Computed values

According to r2SCAN, Li5BO4 (Pbca) has a bulk modulus of 91 GPa. At the r2SCAN level, MoMgO4 (P-1) shows a bulk modulus of 130 GPa. According to r2SCAN, Mn2SiC (P63/mmc) has a bulk modulus of 190 GPa. According to r²SCAN+rVV10, cubic Na3SbSe4 has a bulk modulus of 24 GPa. At the r²SCAN+rVV10 level, SbAs (Pnma) shows a bulk modulus of 29 GPa. As measured, MnSi (P213) has a bulk modulus of 167 GPa (X-ray diffraction in a diamond anvil cell). At the r2SCAN level, MnSi (P4/mmm) shows a bulk modulus of 141 GPa. According to r2SCAN, ReAlO4 (I41md) has a bulk modulus of 253 GPa. At the r2SCAN level, Ca2Fe4Si3As (Amm2) shows a bulk modulus of 90 GPa.